Computed values

crystal  symmetry  theory  result  measured
AuCu$_{7}$  #225  DFT (r2SCAN)  computed SOC-corrected band gap 0.00 eV  -
Sc2RuGaC  P4/mmm  DFT (r2SCAN)  DOS at E$_{F}$ 0.48 per eV per atom  -
BaCaN  P3m1  r²SCAN+rVV10  Ba 5d partial density of states at the Fermi level per eV per Ba atom 0.36; Ca 3d partial density of states at the Fermi level per eV per Ca atom 0.19; N 2p partial density of states at the Fermi level per eV per N atom 0.097  -
Y3Rh9Sn3P2  P-62m  DFT (r2SCAN)  shear modulus G 71.5 GPa; Young's modulus E 188 GPa; Poisson's ratio ν 0.31; ρ 9.37 g/cm³; bulk modulus B 168 GPa; Ranganathan–Ostoja-Starzewski anisotropy index 0.08  -
ordered Mg$_{0.5}$Cd$_{0.5}$Se  #160  r²SCAN+rVV10  elastic stiffness constant C$_{11}$ 78.4 GPa; elastic stiffness constant C$_{12}$ 41.7 GPa; elastic stiffness constant C$_{13}$ 36.6 GPa; elastic stiffness constant C$_{33}$ 82.2 GPa; elastic stiffness constant C$_{44}$ 13.5 GPa; elastic stiffness constant C$_{14}$ -6.9 GPa  -
Cu$_{5}$Pt$_{6}$Ta  #65  DFT (r2SCAN)  Drude plasma frequency 4.81 eV; root-mean-square Fermi velocity 6.18 ×10⁵ m/s; bulk resistivity × electron mean free path 13.9 ×10⁻¹⁶ Ω m²; minimum unscreened plasma frequency 4.50 eV; ħω_p (max) 5.05 eV; ρλ product along the best axis 12.9 ×10⁻¹⁶ Ω m²  -
La3MgCo  Pm-3m  DFT (r2SCAN)  Re ε$_{r}$ at 633 nm wavelength -2.3; dielectric loss factor ε″ at 633 nm wavelength 15  -
ZnTiHfC  #160  DFT (r2SCAN)  N(E$_{F}$) including spin-orbit coupling 0.51 per eV per atom; binding energy per atom relative to free atoms (SOC included) 5.56 eV atom⁻¹  -
TiErSi  #129  DFT (r2SCAN)  R(450 nm) 53 %; R(550 nm) 47 %; R(633 nm) 47 %; R(650 nm) 46 %  -
CoMgBiO$_{5}$  #14  hybrid DFT (HSE06)  computed direct band gap 2.35 eV; computed SOC-corrected band gap 2.24 eV  -
Ru$_{6}$ZrYB$_{4}$  #47  DFT (r2SCAN)  bulk modulus K 251 GPa  -
Cu$_{4}$IrY  #216  DFT (r2SCAN)  Y 4d partial density of states at the Fermi level per eV per Y atom 1.29; Ir 5d partial density of states at the Fermi level per eV per Ir atom 0.87; Cu 3d partial density of states at the Fermi level per eV per Cu atom 0.17  -
BiBa$_{3}$Te$_{2}$O$_{9}$  #164  DFT (r2SCAN)  average Bader volume per Ba atom 24.2 Å^3; average Bader volume per Bi atom 16.4 Å^3; average Bader volume per Te atom 12.0 Å^3; average Bader volume per O atom 14.5 Å^3  -
ordered Ba$_{0.25}$Sr$_{0.375}$Ca$_{0.375}$  #47  DFT (r2SCAN)  elastic stiffness constant C$_{44}$ 10.5 GPa; elastic stiffness constant C$_{55}$ 10.7 GPa; elastic stiffness constant C$_{66}$ 9.6 GPa  -
LiAsO3  C2/c  DFT (r2SCAN)  average volume per atom 12 A^3/atom  volume = 11.80 Å³/atom (diffraction)
Zn$_{2}$HgCs$_{2}$H$_{6}$  #2  hybrid DFT (HSE06)  computed band gap 3.4 eV  -